DFT results

revPBE+D3 predicts that zircon-type YAsO4 (#141) has a cell volume per atom of 13.2 A^3/atom. In experiments on it, the volume is 12.40 Å³/atom (diffraction).
vdW-DF2 gives Cu3Au-type CrPt3 a cell volume per atom of 16.7 A^3/atom. In the lab, CrPt3 (Pm-3m) shows a volume of 14.52 Å³/atom (diffraction).
vdW-DF3-opt2 gives YbB6 (Pm-3m) an a of 4.102 Å. When YbB6 (Pm-3m) is measured, a = 4.148 Å (CaB6 type, 300 K).
PBE+D3 gives cubic Ce3Pd3Bi4 (#220) an a of 9.919 Å. In experiments on it, a = 10.058 Å (cubic Y3Sb4Au3 type, XRD).
rev-vdW-DF2 gives wurtzite GaN (P63mc) a bulk modulus of 177 GPa. Measurements on it find a bulk modulus of 193 GPa (hexagonal, Voigt average of measured single-crystal stiffnesses).
vdW-DF2 predicts that double perovskite Ba2NiWO6 has a sound velocity, longitudinal of 5.25 km/s, a transverse speed of sound of 2.87 km/s and a ΘD of 390 K.
vdW-DF-cx gives trigonal BiTeI (#156) a formation energy from the elements of -0.34 eV atom⁻¹. As measured, it has a formation enthalpy of -82.58 kJ/mol (298 K, EMF data of Aliev and Babanly 2008).
r²SCANh predicts that HfAu3 (Pmmn) has an a of 4.837 Å, a unit-cell parameter b of 6.033 Å and a lattice constant c of 4.902 Å.
PBE+D3 gives hexagonal Nb4AlC3 (#194) a formation energy from the elements of -0.60 eV atom⁻¹.
r²SCANh predicts that hcp Re (P63/mmc) has an isotropic modulus of rigidity of 194 GPa, a polycrystalline Young's modulus E of 501 GPa, an isotropic Poisson ratio ν of 0.292, a C11 of 698 GPa, a C12 of 291 GPa and a C13 of 219 GPa. Experiment gives it a shear modulus of 178 GPa (hexagonal), a Young's modulus of 463 GPa, a Poisson's ratio of 0.26 (polycrystal, 298 K), a C11 of 612.5 GPa (single crystal, 300 K), a C12 of 270 GPa (single crystal, 300 K) and a C13 of 195.9 GPa (hexagonal, single crystal, 293 K, ultrasonic).
HSE06 hybrid DFT gives 1T-ZrS2 (#164) (at the r2SCAN+rVV10 geometry) (remark: on the structure from r²SCAN+rVV10) a high-frequency relative permittivity of 7.35. As measured, ZrS2 (P-3m1) has an electronic permittivity of 9.23 (in the basal plane, infrared reflectivity).
r²SCAN+rVV10 predicts that chalcopyrite CdGeAs2 has an a of 5.956 Å and a lattice constant c of 11.243 Å. In experiments on it, a = 5.943, c = 11.217 Å (tetragonal).
BEEF-vdW predicts that chalcopyrite CuInS2 (#122) (remark: without LO-TO splitting) has an ω_max(Γ) of 295 1/cm. Measurements on it find a highest zone-centre phonon of 328 cm⁻¹ (infrared spectroscopy).
PBE0 predicts that KTP-type TlTiO(PO4) has a theoretical Eg of 4.84 eV.
B3LYP predicts that LiGaO2 (Pna21) has a static εr of 6.8. Experimentally, LiGaO2 (Pna21) has a static permittivity of 8.5 (for longitudinal-wave transducer element).
DFT (PBE) predicts that Ce6Si4S17 (P-1) has a local spin moment on Ce of 1.01 μ_B.